Formula, Space group, Case, Method, Remark, Formation energy per atom [eV atom⁻¹], measured
TiMoS₂TeSe, P3m1, 1 + 1 superlattice, mBEEF, doubtful: it includes the strain energy of another functional's geometry, -0.82, -
ZrTiPd₄, Cmmm, -, r2SCAN, -, -0.71, -
Ni₄In₃Sn₃, P2/m, 1 + 1 superlattice, BLYP, doubtful: it includes the strain energy of another functional's geometry, 0.07, -
samarium oxide bromide (SmOBr), P4/nmm, -, r2SCAN+D3(BJ), -, -3.10, "formation enthalpy -941.3 kJ/mol (with estimated heat capacities, at 298 K, by Knudsen effusion)"
In₂TeSe, R3m, -, BEEF-vdW, doubtful: it includes the strain energy of another functional's geometry, -0.34, -
WNi₂, Cmcm, -, WC, doubtful: it includes the strain energy of another functional's geometry, -0.08, -
Co₄CuAg, P4/mmm, 1 + 1 superlattice, OFR2, doubtful: it includes the strain energy of another functional's geometry, 0.21, -
Ti₆AgAu, F4₁32, 2 + 2 superlattice, PET-OMAD-S (machine-learned potential), -, -0.21, -
VMoGe₄, Cmmm, 1 + 1 superlattice, LDA, -, -0.24, -
KRuO3, Pm-3m, -, OFR2, doubtful: it includes the strain energy of another functional's geometry, -1.30, -
VPt₄, I4/m, -, PBEsol, -, -0.37, -
TaNbMn2Ni4, P4/nmm, 2 + 2 superlattice, PET-OMat-S (machine-learned potential), -, -0.18, -
Cr₆CoRh, Pm-3, 1 + 1 superlattice, MS0, doubtful, 0.23, -
AgLaPt2Al2, P-3m1, -, HSE06, -, -1.00, -
Y5P, R-3m, -, LDA, doubtful: it includes the strain energy of another functional's geometry, -0.44, -
CoSnPb, P4/mbm, 1 + 1 superlattice, SevenNet-0 (machine-learned potential), -, 0.04, -